Calculated properties

Compound  Space group  Theory  Remark  Average volume per atom [Å3/atom]  lab value
La3Si2  P4/mbm, no. 127  optB88-vdW  -  27.9  -
antifluorite K2O  Fm-3m  PET-OMATPES (a learned potential that was trained on r2SCAN), at its own relaxed structure and not DFT's  -  21.5  volume = 22.22 Å³/atom (diffraction)
Bi3FeMo2O12  C2/c  PBE+D3  D3 may have made this false  13.9  -
tetragonal Mn2Sb  P4/nmm  RPBE  -  17.6  volume = 18.17 Å³/atom (diffraction)
cubic Sc2O3  Ia-3  optB86b-vdW  -  11.9  volume = 11.89 Å³/atom (296 K, diffraction)
wurtz-stannite copper zinc silicon sulfide  -  LAK  -  18.7  volume = 18.26 Å³/atom (296 K, diffraction)
livingstonite HgSb4S8  -  PBEsol  -  23.1  volume = 24.23 Å³/atom (diffraction)
rock-salt YS  Fm-3m  HSE06+D3  -  20.0  volume = 20.65 Å³/atom (diffraction)
hexagonal Pd2Ge  P-62m  MS2  -  14.7  -
monoclinic nickel diphosphide  C2/c, no. 15  BEEF-vdW  -  15.1  volume = 14.59 Å³/atom (diffraction)
potassium nonahydridorhenate(VII)  P-62m, no. 189  PBE0  -  12.2  volume = 12.23 Å³/atom (diffraction)
orthorhombic ZnSb  Pbca  PBE  -  25.2  volume = 24.41 Å³/atom (diffraction)
CeCo3B2  P6/mmm, no. 191  PBEsol  -  10.7  volume = 11.23 Å³/atom (diffraction)
Zn3In2S6  P3m1, no. 156  r2SCAN+rVV10  -  21.3  volume = 22.29 Å³/atom (diffraction)
alpha-NaVO3  C2/c  HSEsol  -  13.8  NaVO3 (Cc): volume = 13.74 Å³/atom (diffraction)
cesium nitrate  P31, no. 144  HSE06  -  18.5  volume = 18.00 Å³/atom (diffraction)
K2EuSiSe5  P21/c, no. 14  BLYP  -  32.2  volume = 28.44 Å³/atom (171 K, diffraction)
tetragonal rutile stannic oxide  -  r2SCAN  -  12.1  volume = 11.92 Å³/atom (diffraction)
BaCoF4  Cmc21, no. 36  LDA  -  13.6  volume = 15.11 Å³/atom (296 K, diffraction)
HoAu3  Pmmn, no. 59  BLYP  -  21.6  volume = 19.13 Å³/atom (diffraction)
sodium indate  R-3m, no. 166  vdW-DF2  -  13.4  -
AlB2-type magnesium diboride  P6/mmm, no. 191  r2SCAN+D3  -  9.4  volume = 9.68 Å³/atom (diffraction)
MnPd  Pm-3m, no. 221  MACE-MPA-0 (a learned potential that was trained on PBE), at its own relaxed structure and not DFT's  -  15.2  volume = 15.63 Å³/atom (diffraction)
NaCl-type lutetium mononitride  -  rev-vdW-DF2  -  13.3  volume = 13.53 Å³/atom (diffraction)